Computed values

- monoclinic In<sub>4</sub>Y<sub>3</sub>N<sub>7</sub> [C2/m], on the lattice of Y3Sc4N7: DFT (r2SCAN) conduction-band effective mass 0.20 m_0
- hexagonal Al<sub>3</sub>Ti<sub>2</sub>C<sub>4</sub> [P6<sub>3</sub>/mmc], +1% biaxial strain in the (11-20) plane: PET-MAD-S 1.6 (machine-learned potential) V/N 10.9 Å3/atom
- tetragonal Cd<sub>3</sub>SSe<sub>2</sub> [I-4m2]: AM05 directionally averaged hole effective mass (harmonic mean) 0.196 m_0
- tetragonal Al<sub>2</sub>BiLaO<sub>6</sub> [I-42m]: DFT (LDA) calculated energy band gap 2.28 eV
- monoclinic Al<sub>2</sub>GaInO<sub>6</sub> [Cm]: vdW-DF-cx (remark: doubtful: it includes the strain energy of another functional's geometry) E<sub>form</sub> -2.42 eV per atom
- orthorhombic CuAgO [Cmme]: DFT (PBEsol) calculated energy band gap 0.27 eV
- InGaSeTe [R3m]: PET-OMAD-S+D3(BJ) (machine-learned potential) (remark: without LO-TO splitting) highest phonon wavenumber at q = 0 (without LO–TO splitting) 258 cm-1
- AgSi2 [I4/mcm], on the lattice of CuSi2: DFT (PBEsol) density of states within about 0.2 eV of the Fermi energy 0.429 states/eV per atom
- orthorhombic Zn<sub>2</sub>TlNaF<sub>6</sub> [Pmm2], at 2.5 GPa: DFT (PBEsol) longest Tl–X distance (X = first-shell neighbor) 2.962 Å, relative volume variation -2.995 %
- hexagonal InBe<sub>2</sub>N<sub>2</sub>Cl [P-6m2]: mBJ conduction-band effective mass 0.38 m_0
- trigonal ZrSi<sub>3</sub>O<sub>8</sub> [P3m1]: SevenNet-l3i5+D3(BJ) (machine-learned potential) V/N 20.1 Å3/atom
- In<sub>2</sub>SeS, 2D sheet: DFT (PBEsol) average distance from each atom to its closest neighbor 2.576 Å, height difference Δz between the highest and lowest atoms 5.246 Å, lattice constant a 3.908 Å, mean In-site bond distance (CN = 4) 2.624 Å
- EuNb2O6 [P4/mmm], +2% uniaxial strain along [001], other dimensions held: DFT (PBEsol) largest local spin magnetic moment μ<sub>spin</sub> 6.423 μ_B, strain-induced change in total energy 6.046 meV per atom, axial stress under uniaxial loading (tensile positive) 7.348 GPa
- monoclinic Cu<sub>2</sub>SnCdSe<sub>4</sub> [C2]: hybrid DFT (HSE06) calculated energy band gap 0.00 eV [measured: Cu2SnCdSe4 (I-42m): band gap 0.89 eV]
- L12 TiNi3 [Pm-3m]: SevenNet-0 (machine-learned potential) bulk modulus K 202 GPa
- W2MoGeSi5 [Cm]: AM05 density of states within about 0.2 eV of the Fermi energy 0.097 states/eV per atom
- tetragonal NdLaNa<sub>2</sub>O<sub>4</sub> [I-4m2]: DFT (PBEsol) lattice constant a 4.729 Å, c-axis length 11.06 Å, density 5.280 g/cm^3, average distance from each atom to its closest neighbor 2.379 Å
- Fe2Pt3Ni3 [P4mm], -0.75% biaxial strain in the (001) plane: DFT (PBEsol) ε<sub>⊥</sub> (normal to the (001) plane) 0.953 %
- tetragonal ZrSnBa<sub>2</sub>O<sub>6</sub> [P4/mmm]: DFT (PBEsol) V/N 14.4 Å3/atom
- rhombohedral HgZnSSe [R3m], +2% uniaxial strain along [11-20]: Stillinger-Weber (force field) V/N 24.2 Å3/atom
- tetragonal Ge<sub>3</sub>Si [P-4m2], -3% biaxial strain in the (100) plane: DFT (r2SCAN) minimum optical phonon frequency ω<sub>min</sub> at the Γ point (imaginary modes negative) 87.35 cm-1
- tetragonal HfTiO<sub>4</sub> (hafnium titanate) [P-4m2], on the lattice of HfZrO4: DFT (PBE) calculated energy band gap 2.02 eV [measured: HfTiO4 (orthorhombic, Pbcn): optical gap 3.42 eV (film, annealed, indirect allowed transition, XPS Hf:Ti 0.38:0.62, optical absorption)]
- orthorhombic NbZr<sub>2</sub>HfO<sub>8</sub> [Pmm2]: DFT (PBEsol) calculated energy band gap 0.00 eV
- Ti4CN3 [Cmmm]: DFT (LDA) V/N 9.3 Å3/atom